DFT results

luberoite (Pt5Se4)
functional: HSEsol
ΔH_f: -0.46 eV atom⁻¹
experimental value: formation enthalpy = -265.4 kJ/mol (298 K)

MnGa4 [Im-3m]
functional: PBE+D3
ΔH_f: -0.19 eV atom⁻¹

rock-salt silver chloride [#225]
functional: optB88-vdW
unit-cell parameter a: 5.566 Å
experimental value: a = 5.54 Å (sodium chloride structure, 298 K)

Co2B [I4/mcm]
functional: RPBE
Co spin moment: 1.17 Bohr magnetons
experimental value: ordered moment = 0.764 μB (for Co, saturation magnetization)